{"compound": "cubic Ta3W5", "space_group": "Im-3m", "method": "HSE06", "lowest zone-centre optic mode frequency (negative when imaginary) [cm^-1]": 148.7}
{"compound": "tetragonal SrZn2SnGe", "space_group": "I4mm", "method": "LDA", "ΔH_f [eV per atom]": -0.3}
{"compound": "O3-type sodium cobalt oxide", "method": "PBEsol", "remark": "without LO-TO splitting", "top zone-centre optical mode [cm^-1]": 578, "expt.": "highest zone-centre phonon 586 cm⁻¹ (powder, Raman scattering)"}
{"compound": "Y6NbSe12", "space_group": "R-3", "method": "MACE-MPA-0 (machine-learned potential)", "G_Hill [GPa]": 12.78, "polycrystalline Young's modulus (Hill) [GPa]": 34.86, "elastic stiffness coefficient c11 [GPa]": 58.63, "elastic stiffness coefficient c12 [GPa]": 39.67, "elastic stiffness coefficient c13 [GPa]": 30.26, "elastic stiffness coefficient c33 [GPa]": 65.60}
{"compound": "hexagonal BaCu2Al3", "space_group": "P6/mmm", "method": "PBEsol", "remark": "without LO-TO splitting", "top zone-centre optical mode [cm^-1]": 319}
{"compound": "Mg3Hg3S4Se2", "space_group": "P3m1", "system": "on the lattice of Cd3Hg3S4Se2", "method": "PBEsol", "remark": "without LO-TO splitting", "top zone-centre optical mode [cm^-1]": 344}
{"compound": "SrCd2N2", "space_group": "P-3m1", "method": "SevenNet-0 (machine-learned potential)", "bulk modulus B [GPa]": 74}
{"compound": "trigonal LiScTe2", "space_group": "P-3m1", "method": "r2SCAN+D3(BJ)-ATM", "max. Γ phonon freq. (computed cell) [cm^-1]": 316.8}
{"compound": "monoclinic Sb3AsS2Se4", "space_group": "Cm", "method": "HSE06+D3(BJ)", "calculated band gap [eV]": 0.4}
{"compound": "cubic PbTiF6", "space_group": "Fm-3m", "system": "-1.5% uniaxial strain along [001]", "method": "LAK", "calculated direct gap E_g,dir [eV]": 4.303}
{"compound": "Na2AuF", "space_group": "R-3m", "method": "WC", "calculated band gap [eV]": 0.0}
{"compound": "rhombohedral tin diselenide", "space_group": "R-3m", "method": "vdW-DF-cx", "V/N [Å^3/atom]": 27, "expt.": "SnSe2 (P-3m1): volume 25.74 Å³/atom (diffraction)"}
{"compound": "Ca2SSe", "space_group": "R-3m", "system": "-1.5% uniaxial strain along [0001]", "method": "r2SCAN", "average strain perpendicular to the loading direction [%]": 0.400}
{"compound": "hexagonal Zr4AlSiN2", "space_group": "P-6m2", "method": "PET-MAD-S 1.6 (machine-learned potential)", "remark": "without LO-TO splitting", "top zone-centre optical mode [cm^-1]": 499}
{"compound": "rhombohedral Cs2K2BeAs2", "space_group": "R-3m", "method": "SCAN", "m_h* (harmonic average over directions) [m0]": 1.603}
{"compound": "Rh2O3(II)-type alumina", "method": "PBEsol", "calculated band gap [eV]": 5.5, "expt.": "Al2O3 (α, R-3c): band gap 8.8 eV (direct)"}
{"compound": "strontium carbide-I", "system": "-2.4% biaxial strain in the (110) plane", "method": "PBEsol0", "calculated direct gap E_g,dir [eV]": 4.357}
{"compound": "Ba2SeH2", "space_group": "I4/mmm", "system": "-1% biaxial strain in the (100) plane", "method": "PBEsol", "V/N [Å^3/atom]": 23}
{"compound": "tetragonal Ba2HfS2Se2", "space_group": "I4/mmm", "method": "PBEsol", "lowest zone-centre optic mode frequency (negative when imaginary) [cm^-1]": 54.42}
{"compound": "monoclinic CdInGaSe2Te2", "space_group": "C2", "system": "+2.4% uniaxial strain along [001], other dimensions held", "method": "r2SCAN+SOC", "total energy per atom referenced to zero strain [meV per atom]": 2.474, "tension-positive uniaxial stress [GPa]": 1.032}
{"compound": "monoclinic InGa5Se5S", "space_group": "Cm", "method": "PET-OMAD-S+D3(BJ) (machine-learned potential)", "V/N [Å^3/atom]": 23}
{"compound": "Sc3In2GaN6", "space_group": "P3m1", "system": "+1.12% shear strain between [1-100] and [0001]", "method": "r2SCAN", "static dielectric constant ε_0": 13}
{"compound": "CdSnZn2Te4", "space_group": "C2/m", "system": "+2% biaxial strain in the (010) plane", "method": "HSE06", "V/N [Å^3/atom]": 27}
{"compound": "triclinic In2AlGaB2N6", "space_group": "P1", "system": "at 4.5 GPa", "method": "MACE-MPA-0 (machine-learned potential)", "V/N [Å^3/atom]": 11}
{"compound": "orthorhombic barium hafnium sulfide", "space_group": "Cmmm", "method": "PBEsol", "remark": "doubtful", "m_h* (harmonic average over directions) [m0]": 0.483}
{"compound": "CdHgZn2S4", "space_group": "Cm", "system": "at 4 GPa", "method": "Stillinger-Weber (force field)", "V/N [Å^3/atom]": 21}
{"compound": "orthorhombic Zr2Nb2CoIrSi4", "space_group": "C222", "method": "PBEsol", "ΔH_f [eV per atom]": -0.6}
{"compound": "In3Al2AsSb4", "space_group": "R3m", "system": "at 4.5 GPa", "method": "SevenNet-l3i5 (machine-learned potential)", "V/N [Å^3/atom]": 30}
{"compound": "Tl2Se", "space_group": "P-3m1", "method": "PBEsol", "V/N [Å^3/atom]": 31}
{"compound": "tetragonal Nb7Cu", "space_group": "P4/mmm", "method": "HSE06", "V/N [Å^3/atom]": 17}
{"compound": "monoclinic Mg2ZnC3N6", "space_group": "C2/m", "system": "at 8 GPa", "method": "r2SCAN", "static dielectric constant ε_0": 9}
{"compound": "orthorhombic ScPdCu", "space_group": "Cmcm", "method": "PBEsol", "longitudinal sound velocity v_l (polycrystalline) [km s⁻¹]": 4.940, "v_t (polycrystal) [km s⁻¹]": 2.342, "Debye characteristic temperature from elastic data [K]": 311.9}